Computed values

Mg2Pd3Sn [P-3m1, trigonal] | DFT (PBEsol) | lowest ω_opt(Γ) (< 0 if imaginary) 84.59 cm⁻¹ | phonon-limited in-plane resistivity ρab at room temperature 8.805 μΩ-cm | ρph(300 K) along c 8.333 μΩ-cm | electron-phonon interaction constant lambda 0.333 | electron mean free path (EMFP) at room temperature 13.04 nm
InAu2Sb [Pm], -1.5% uniaxial strain along [010] | MACE-MPA-0 (machine-learned potential) | atomic volume 23 Å³ per atom
YAlF6 [Fm-3m, cubic] | revTPSS | atomic volume 16 Å³ per atom
AlGa3TiO8 [Cm], at 5 GPa | DFT (PBEsol) | theoretical energy band gap 2.7 eV
Pd2Tl3 [P-3m1, trigonal] | optB88-vdW | atomic volume 24 Å³ per atom
MgTiN2 [I41/amd, tetragonal] | DFT (r2SCAN) | atomic volume 10 Å³ per atom
Ba2PbSnSe3S [Pm, monoclinic], -1% uniaxial strain parallel to [001] | hybrid DFT (HSE06) | theoretical lowest direct bandgap 1.836 eV
AuAgIn2 [Pm, monoclinic] | N12 | E_f -0.1 eV per atom
InBiSe2 [R3m, rhombohedral] | AFQMC | energy of cohesion 3.012 eV per atom
Cr4Ru [I4/m, tetragonal], +1% biaxial strain parallel to (001) | hybrid DFT (HSE06) (remark: without LO-TO splitting) | top zone-centre optical mode 330 cm⁻¹
LaGaSe2 [Pm, monoclinic] | DFT (PBEsol) | atomic volume 24 Å³ per atom
HfTi2SiC4 [P3m1], +0.8% biaxial strain in the (0001) plane | DFT (PBEsol) | theoretical energy band gap 0.6 eV
Al4TeSeS2 [R3m, rhombohedral], at 4 GPa | rVV10 | lowest ω_opt(Γ) (< 0 if imaginary) 34.89 cm⁻¹
CsBaP [P4/nmm, tetragonal] | PET-OMat-S+D3(BJ) (machine-learned potential) (remark: without LO-TO splitting) | top zone-centre optical mode 194 cm⁻¹
Tl2ZrCl4IBr [Cm, monoclinic], +3% biaxial strain parallel to (001) | DFT (r2SCAN) | longest Cl bond length in the first coordination shell 2.469 angstrom | strain perpendicular to the (001) plane -2.781 %
Hf2SnSSe5 [Cm, monoclinic], +3% uniaxial strain parallel to [010] | PET-OMat-S+D3(BJ) (machine-learned potential) (remark: without LO-TO splitting) | top zone-centre optical mode 282 cm⁻¹
HfTi2AlB [P4/mmm, tetragonal] | DFT (PBEsol) | E_f -0.4 eV per atom
ZrCu5Ga [P4/mmm] | DFT (PBEsol) | DOS within ~0.2 eV of EF 0.410 states/eV per atom
MoPt2 [Immm, orthorhombic], -0.5% uniaxial strain parallel to [100] | DFT (r2SCAN) | lowest ω_opt(Γ) (< 0 if imaginary) 108.3 cm⁻¹
CdZn3Se2Te2 [Cm, monoclinic] | TM (remark: doubtful: it includes the strain energy of another functional's geometry) | E_f -0.4 eV per atom
Sc2Rh4ZnGa [P4/mmm, tetragonal] | MACE-MPA-0 (machine-learned potential) | E_f -0.9 eV per atom
Zr2ZnAl3 [R-3m, rhombohedral] | DFT (PBEsol) | atomic volume 17 Å³ per atom
Ti4In [Immm, orthorhombic] | PET-OMAD-S (machine-learned potential) | atomic volume 17 Å³ per atom
fluorite-type PtIn2, +1.5% uniaxial strain parallel to [110] | DFT (PBEsol) (remark: without LO-TO splitting) | top zone-centre optical mode 141 cm⁻¹
Ga4B2As3Sb3 [P3m1], +1% biaxial strain in the (0001) plane | MACE-MPA-0 (machine-learned potential) | atomic volume 23 Å³ per atom
CsRbLu2O4 [P-6m2, hexagonal] | DFT (r2SCAN) | lowest ω_opt(Γ) (< 0 if imaginary) 37.56 cm⁻¹ | average high-frequency dielectric constant 3.749 | polarization-averaged long-wavelength refractive index 1.936 | ne − no -0.076
AuInSb [P4/nmm, tetragonal] | DFT (PBEsol) | K0 79 GPa
ZnBiI [Cmcm] | HSE06+D3(BJ) | theoretical lowest direct bandgap 0.551 eV
Be2HgZnSe4 [Cm, monoclinic], [100], [010] shear strain component = +3.6% | DFT (PBEsol) | lowest ω_opt(Γ) (< 0 if imaginary) 27.70 cm⁻¹
Ti3Ni2Ga [P4/mmm, tetragonal] | HISS | DOS within ~0.4 eV of EF 0.578 states/eV per atom
α-Bi2O3 [P21/c] | DFT (r2SCAN) | atomic volume 17 Å³ per atom; vs measured: volume = 16.51 Å³/atom (diffraction)
lithium indium sulfide (LiInS2) [Pmn21, orthorhombic] | r²SCAN+D3(BJ)-ATM | E_f -1.1 eV per atom